Simulation summary

At the GW (G₀W₀@r2SCAN) level, Bi$_{6}$S$_{2}$Te$_{7}$ (space group #12) (-1.5% (100) biaxial strain) shows a theoretical band-gap energy of 0.73 eV.

At the MS-PBEl level, zinc-blende MnTe (+1.5% (111) biaxial strain) shows a net magnetic moment μ of 2.50 μB per atom.

According to mBEEF, MnRh2Al4 (space group R-3m) has a net magnetic moment μ of 0.47 μB per atom.

According to PBEsol+DMFT, Pd$_{5}$Ag$_{4}$ (space group #87) has a largest persistent d-electron local moment in the paramagnet of 0.066 μB, a maximum equal-time d-shell moment of 0.669 μB and an effective mass enhancement of 1.098.

At the DFT-r2SCAN level, NaNbS$_{2}$ (space group #187) (-3% (0001) biaxial strain) (remark: doubtful) shows a harmonic mean of the directional hole effective masses of 0.725 mₑ.

According to WC, MgZnGa (space group I4mm) has an atomic volume of 17.6 Å^3/atom.

According to r2SCAN-L, Ti$_{2}$PdAg (space group #225) has a net magnetic moment μ of 0.55 μB per atom.

At the DFT-HSE06 level, Ca$_{3}$ZnTaNbO$_{9}$ (space group #156) shows a mass per unit volume of 5.269 g/cc, a mean NN distance of 2.035 angstrom, a unit-cell edge length a of 5.587 angstrom, a lattice parameter c of 7.035 angstrom and a ⟨d⟩ from the Ca site to its 12 NNs of 2.838 angstrom.

At the DFT-HSE06 level, W$_{2}$Ru$_{5}$Cu (space group #38) shows a θ$_{D}$ from elastic constants of 462.9 K.

According to GAM, PtRu8 (space group I4/mmm) (remark: doubtful: it includes the strain energy of another functional's geometry) has a formation enthalpy of 0.08 eV per atom.

At the PET-OMat-S (machine-learned potential) level, YPd5Al4 (space group P4/mmm) shows a formation enthalpy of -0.85 eV per atom.

At the DFT-r2SCAN level, Tl$_{6}$WO$_{12}$ (space group #148) (+6.75% [11$\bar{2}$0]/[0001] shear strain) shows a strong-absorption edge at α = 10 × 10⁴ cm⁻¹ of 2.355 eV, an optical reflectivity at a wavelength of 589 nm of 24.13 %, an index of refraction at 589 nm of 2.891, a 589 nm extinction coefficient of 0.320, an index of refraction at 193 nm of 1.552 and a 193 nm extinction coefficient of 0.928.

At the DFT-HSE06 level, PbHgTe$_{2}$ (space group #12) (-2.4% (010) biaxial strain) shows a theoretical band-gap energy of 0.00 eV.

According to rVV10, Ti$_{2}$Br$_{5}$Cl (space group #38) (remark: doubtful: the gap is so narrow that the bands may be crossed or inverted) has a theoretical direct band gap of 0.054 eV.

According to HSE12s, Mn$_{3}$Fe$_{2}$IrSi$_{6}$ (space group #12) has an atomic volume of 10.6 Å^3/atom.

According to DFT-PBEsol, Ba$_{2}$Ca$_{2}$Hg$_{4}$BiSb$_{3}$ (space group #8) has a mean density of states in a window of roughly ±0.4 eV centred on E$_{F}$ of 0.348 states/eV per atom.

According to DFT-PBEsol, MnCrF$_{5}$ (space group #15) has a theoretical band-gap energy of 0.80 eV.

At the DFT-r2SCAN level, MnCo$_{2}$Zn (space group #225) shows an atomic volume of 11.8 Å^3/atom.

According to TM, HfCo$_{8}$ (space group #139) (collinear AFM, moments changing sign from one (001) plane to the next) has a net magnetic moment μ of 0.00 μB per atom.

At the r2SCAN+rVV10 level, NaBiSn$_{2}$O$_{6}$ (space group #123) (remark: doubtful) shows a harmonic mean of the directional hole effective masses of 1.565 mₑ.

Experimentally, unstrained Ca2Ta2O7 (Fd-3m) has a volume of 12.67 Å³/atom (diffraction). At the DFT-HSE06 level, Ca2Ta2O7 (space group Fd-3m) (+0.8% uniaxial strain along [111]) shows an atomic volume of 13.0 Å^3/atom.

Experiment gives C2H6Br2SSe (P21/c) at ambient pressure a volume of 14.88 Å³/atom (100 K, diffraction). At the rVV10 level, C2H6Br2SSe (space group P21/c) (at 1.5 GPa) shows an atomic volume of 13.8 Å^3/atom.

According to DFT-HSE06, Cd$_{3}$HgSeS$_{3}$ (space group #46) has a theoretical band-gap energy of 1.42 eV.

At the DFT-r2SCAN level, CdTi2Mo (space group P4/mmm) shows an atomic volume of 17.3 Å^3/atom.